Computed values

DFT (PBEsol) predicts that GeTiO3 [P4mm] (at 12 GPa) has a volume of 11.0 Å³ per atom.
rVV10 predicts that triclinic C14H12CoN2O10 [P-1, No. 2] (pressurized to 8 GPa) has a volume of 7.4 Å³ per atom. Measurements on C14H12CoN2O10 (P-1) at ambient pressure find a volume of 9.77 Å³/atom (293 K, diffraction).
DFT (r2SCAN) gives monoclinic Hg3Pb2Se2Te3 [C2/m, No. 12] a volume of 29.4 Å³ per atom.
r2SCAN+D3(BJ) predicts that orthorhombic WTiMo2S8 (tungsten titanium molybdenum sulfide) [Imm2, No. 44] (+1.6% [001] uniaxial strain) has a volume of 18.3 Å³ per atom.
DFT (PBEsol) predicts that tetragonal intermetallic Ru13Ir3 [P4/mmm, No. 123] has a volume of 14.0 Å³ per atom.
HSE06+D3 predicts that fcc Ar [Fm-3m] (at 2 GPa) has a volume of 30.8 Å³ per atom.
r2SCAN+rVV10 predicts that monoclinic GeMg3O8Sn4 [Pm, No. 6] (pressurized to 3 GPa) has a volume of 14.8 Å³ per atom.
MACE-MPA-0 (machine-learned potential) predicts that hexagonal Mn3FeCoGe3 (manganese iron cobalt germanide) [P6322, No. 182] has a volume of 13.0 Å³ per atom.
DFT (PBEsol) gives alpha-PbO2-type O2Sn [Pbcn, No. 60] (biaxial ε_∥ = -3%, (100) plane) a volume of 11.7 Å³ per atom. In the lab, unstrained O2Sn (P42/mnm) shows a volume of 11.92 Å³/atom (diffraction).
DFT (r2SCAN) gives ScTiNO2 [Imma] a volume of 10.7 Å³ per atom.
LDA+U predicts that URu2Si2 [I4/mmm] (remark: not the ground state) has a volume of 15.6 Å³ per atom. As measured, it has a volume of 16.30 Å³/atom (diffraction).
DFT (PBEsol) predicts that tetragonal intermetallic Au2Mn [I4/mmm, No. 139] has a volume of 16.0 Å³ per atom.
DFT (PBEsol) predicts that orthorhombic HfW2VO8 (hafnium tungsten vanadium oxide) [C222, No. 21] has a volume of 11.1 Å³ per atom.
DFT (PBEsol) predicts that orthorhombic Al2TaC2 (aluminum tantalum carbide) [Immm, No. 71] (pressurized to 1.5 GPa) has a volume of 11.7 Å³ per atom.
DFT (PBEsol) gives Al4BP5 [I-4m2] a volume of 18.5 Å³ per atom.
r2SCAN+rVV10 predicts that trigonal F2O6PdTe2 [P-3, No. 147] has a volume of 13.8 Å³ per atom.
DFT (r2SCAN) gives triclinic Cr2VNb2N5 (chromium vanadium niobium nitride) [P1, No. 1] (chemically ordered, Cm) a volume of 9.8 Å³ per atom.
AM05 predicts that NiAs-type NbS [P63/mmc, No. 194] has a volume of 15.1 Å³ per atom. In the lab, it shows a volume of 15.42 Å³/atom (diffraction).
DFT (PBEsol) gives rhombohedral Ag3SSe3Ta [R3m, No. 160] (biaxial ε_∥ = -2%, (11-20) plane) a volume of 27.3 Å³ per atom.
DFT (r2SCAN) predicts that tetragonal intermetallic La2Ir3CuGa4 [P-4m2, No. 115] has a volume of 18.8 Å³ per atom.
DFT (LDA) gives FeNi2Ga [P4/mmm] a volume of 10.9 Å³ per atom.
rev-vdW-DF2 gives monoclinic S3SeSnW [C2/m, No. 12] a volume of 21.7 Å³ per atom.
DFT (r2SCAN) predicts that hexagonal intermetallic MgZnSn [P63/mmc, No. 194] has a volume of 20.4 Å³ per atom.
DFT (r2SCAN) predicts that monoclinic intermetallic Au3Cu7 [C2/m, No. 12] (+2.4% [100] uniaxial strain) has a volume of 13.4 Å³ per atom.